DFT results

At the DFT-HSE06 level, CsKBr2 (R-3m) (at 2 GPa) shows an average volume per atom of 38.1 A^3/atom.

According to r2SCAN+SOC, tetragonal BaAg2Si2 (I4/mmm) has an average volume per atom of 21.8 A^3/atom.

At the PET-OMAD-S (machine-learned potential) level, orthorhombic MgTaPt2 (Pmm2) shows an average volume per atom of 15.8 A^3/atom.

At the DFT-PBEsol level, rock-salt barium telluride (Fm-3m) ((001) in-plane biaxial strain of -0.75%) shows an average volume per atom of 41.5 A^3/atom. As measured, unstrained BaTe (Fm-3m) has a volume of 42.62 Å³/atom (diffraction).

According to DFT (LDA), MgCu2SiOTe3 (Cm) has an average volume per atom of 21.0 A^3/atom.

At the DFT-r2SCAN level, orthorhombic Ga2BP3 (Cmc21) (uniaxial [010] strain of -1.5%) shows an average volume per atom of 16.8 A^3/atom.

According to DFT-PBEsol, BaSrPb4Te6 (C2/m) (-1.2% uniaxial strain along [010]) has an average volume per atom of 35.2 A^3/atom.

At the rev-vdW-DF2 level, orthorhombic Ga3BP3Bi (Amm2) shows an average volume per atom of 20.6 A^3/atom.

According to PET-MAD-S 1.6 (machine-learned potential), cubic CaSiF6 (calcium silicofluoride) (Fm-3m) has an average volume per atom of 15.3 A^3/atom.

According to DFT-r2SCAN, PdSn2 (Fm-3m) has an average volume per atom of 22.7 A^3/atom. In the lab, PdSn2 (I41/acd) shows a volume of 21.37 Å³/atom (diffraction).

At the PET-OMAD-S+D3(BJ) (machine-learned potential) level, rhombohedral Bi3InSe6 (R3m) shows an average volume per atom of 25.7 A^3/atom.

At the PBEsol0 level, stannite-type CZGSe (uniaxial [100] strain of -3.6%) shows an average volume per atom of 21.1 A^3/atom. As measured, unstrained Cu2ZnGeSe4 (I-42m) has a volume of 21.73 Å³/atom (diffraction).